We ran r2SCAN, from the optical spectrum on CaAlN (P4/nmm) and found that its intraband plasma frequency is 4.85 eV.

We ran r2SCAN+U on tungsten oxide (WO₃) (P2₁/c, No. 14) and found that its average volume per atom is 13 Å³/atom. Measurements on WO3 (P4/nmm) find a volume of 13.83 Å³/atom (diffraction).

When hafnium cadmium nitride (Hf₂CdN) (P6₃/mmc, No. 194) is calculated with DFT (r2SCAN), the average volume per atom is 17 Å³/atom.

When Zn2Mo5Te12 (Fmm2) is calculated with hybrid DFT (HSE06), the calculated energy gap is 1.1 eV.

When SrAgP (P63/mmc) is calculated with r2SCAN, of the electrons alone, at long wavelengths, the Δn is 0.677 and the optical index n is 3.302.

We ran DFT (r2SCAN) on calcite-type AlBO3 (R-3c) (temperature: 300) and found that its r2SCAN-BTE phonon thermal conductivity at 300 K, maximised over all directions is 45.21 W m-1 K-1, its κ_L (avg., isotopically pure, 300 K, r2SCAN-BTE) is 44.95 W m-1 K-1, its four-phonon scattering rate of heat-carrying phonons normalized to their total rate at 300 K (Boltzmann equation, r2SCAN functional) is 3.3 %, its mean free path above which phonons carry half of the heat at 300 K (Boltzmann transport, r²SCAN) is 36.5 nm, its κ_lat along the a axis at 300 K from the phonon Boltzmann equation in r2SCAN is 45.21 W m-1 K-1 and its b-axis lattice thermal conductivity at 300 K from the Boltzmann transport equation with r2SCAN is 45.21 W m-1 K-1.

When ordered CsIn₀.₅Ga₀.₅Te₂ (C2/c, No. 15) is calculated with hybrid DFT (HSE06), the calculated smallest direct gap is 2.25 eV.

We ran AMSET without the carriers' screening of phonons (r2SCAN's bands fitted to HSE06's, with spin-orbit coupling) on zirconium iodide (ZrI₂) (P6₃/mmc, No. 194) (temperature: 600, bands: hse06, carriers: electrons, doping: 19) and found that its S (AMSET, n_e = 10¹⁹ cm⁻³, T = 600 K) is -464 uV/K, its peak n-type thermoelectric power factor S²σ at 600 K from AMSET is 76.8 μW/(cm K²), its n-type PF_max at 600 K (AMSET, best axis) is 77.4 μW/(cm K²), its AMSET n-type PF_best/PF_worst at 600 K and the optimal doping for the best axis is 1.0 and its peak n-type ZT at 600 K with an assumed lattice thermal conductivity is 2.37.